DFT results

orthorhombic ordered Ta₀.₅Nb₀.₅N (Pmm2, no. 25), C_{N} (next to 4 Nb and 2 Ta), with 6.25% carbon by SCAN (remark: doubtful) → electronic density of states near the Fermi level (within about 0.4 eV) 0.159 states/eV per atom
Ir, Irᵢ (q = 0), 27 atoms per supercell by GGA-PBEsol → electronic density of states near the Fermi level (within about 0.4 eV) 0.908 states/eV per atom
hexagonal MnBi (P6₃/mmc, no. 194), Sb_{Bi}, with 25% antimony by LDA (remark: doubtful) → electronic density of states near the Fermi level (within about 0.4 eV) 0.992 states/eV per atom, spin polarization near E_F -35.34 %
orthorhombic ordered HfZr₁.₅Ti₀.₅CN₂ (Amm2, no. 38) by GGA-PBE (remark: doubtful: the k-mesh, or the interpolation on it, may be too coarse) → electronic density of states near the Fermi level (within about 0.4 eV) 0.292 states/eV per atom
tetragonal ordered Sn₀.₂₅Si₀.₇₅ (P-4m2, no. 115) by rSCAN → electronic density of states near the Fermi level (within about 0.4 eV) 0.343 states/eV per atom
rhombohedral Ta₂VB₆ (R-3m, no. 166), Bᵢ (q = 0), 36 atoms per supercell by r²SCAN → electronic density of states near the Fermi level (within about 0.4 eV) 0.366 states/eV per atom
SnPtSe4 (P2/m), Sb substituting for Se (next to 1 Pt and 2 Sn), 1 in 16 by rev-vdW-DF2 → electronic density of states near the Fermi level (within about 0.4 eV) 0.263 states/eV per atom
cubic ordered Ba₀.₂₅Sr₀.₇₅ (Fm-3m, no. 225) by GGA-PBEsol → electronic density of states near the Fermi level (within about 0.4 eV) 1.366 states/eV per atom
trigonal TaMoCN (P3m1, no. 156), Sb_{Ta} (site 3 of 3), with 11.1% antimony by AM05 → electronic density of states near the Fermi level (within about 0.4 eV) 0.352 states/eV per atom
monoclinic Co₃Ni₃P₂As₄ (Cm, no. 8), Ni_{As} (q = 0) (site 3 of 4), 24 atoms per supercell by GGA-PBEsol → electronic density of states near the Fermi level (within about 0.4 eV) 0.579 states/eV per atom
tetragonal NaAlSi (P4/nmm, no. 129), Hᵢ (q = 0), 24 atoms per supercell by SCAN (remark: doubtful: the average over energy may be far from the value at the Fermi level itself, and can even change the other way) → electronic density of states near the Fermi level (within about 0.4 eV) 0.139 states/eV per atom
trigonal Be₂YNbSi₂ (P-3m1, no. 164) by RPBE → electronic density of states near the Fermi level (within about 0.4 eV) 0.249 states/eV per atom
rhombohedral BaPb₃ (R-3m, no. 166) by GGA-PBE → electronic density of states near the Fermi level (within about 0.4 eV) 0.468 states/eV per atom
hexagonal SbNbS₄ (P-6m2, no. 187), I_{S} (next to 3 Sb), 1-in-16 replacement by PBE+D3(BJ) → electronic density of states near the Fermi level (within about 0.4 eV) 0.559 states/eV per atom
monoclinic Fe₅Pt₃Ni₄ (Pm, no. 6) by GGA-PBEsol → electronic density of states near the Fermi level (within about 0.4 eV) 0.997 states/eV per atom, spin polarization near E_F -33.87 %, largest local spin magnetic moment μ_spin 2.813 μ_B
L11 PtCu, Ag_{Pt}, with 12.5% silver by GGA-PBEsol → electronic density of states near the Fermi level (within about 0.4 eV) 0.459 states/eV per atom
(100)-oriented orthorhombic PdNiGe₂ surface (Pmn2₁, no. 31), t_film = 5.3 Å by PBE+rVV10L → electronic density of states near the Fermi level (within about 0.4 eV) 0.495 states/eV per atom
monoclinic ordered Si₀.₅Ge₀.₁₂₅Sn₀.₃₇₅ (P2, no. 3) by GGA-PBE → electronic density of states near the Fermi level (within about 0.4 eV) 0.078 states/eV per atom, isotropic shear modulus μ (Hill approximation) 37.97 GPa, E_Hill 93.61 GPa, Poisson's ratio ν_H in the Hill approximation 0.233, H_V (empirical estimate) 5.733 GPa
tetragonal NiCuAl₂ (P4/mmm, no. 123), Pt_{Cu}, with 25% platinum by LDA → electronic density of states near the Fermi level (within about 0.4 eV) 0.263 states/eV per atom
C14 Laves phase TaFe₂, Zn_{Fe} (site 2 of 2), with 12.5% zinc by GGA-PBE → electronic density of states near the Fermi level (within about 0.4 eV) 1.072 states/eV per atom, spin polarization near E_F 4.22 %, net spin magnetization integrated over the cell 7.925 μ_B, largest local spin magnetic moment μ_spin 1.351 μ_B
Ni (I4/mmm), under +1.5% of biaxial strain in the (001) plane by r²SCAN → electronic density of states near the Fermi level (within about 0.4 eV) 1.244 states/eV per atom, spin polarization near E_F -76.39 %, largest local spin magnetic moment μ_spin 0.784 μ_B; vs experiment: unstrained Ni (Fm-3m): ordered moment = 0.62 μB (for Ni, neutron scattering)
NbMo3Se8 (Pmm2) by RPBE → electronic density of states near the Fermi level (within about 0.4 eV) 0.275 states/eV per atom
rhombohedral CdSiAs₂ (R3m, no. 160), Vac_{Cd} (q = 0), 28 atoms per supercell by PBE+D3 → electronic density of states near the Fermi level (within about 0.4 eV) 0.320 states/eV per atom
orthorhombic Ti₂CSi (Pmm2, no. 25), Vac_{Ti} (q = 0) (12-fold site), +0.8% biaxial strain in the (001) plane of the ordered structure, 32-atom supercell by LDA → electronic density of states near the Fermi level (within about 0.4 eV) 0.660 states/eV per atom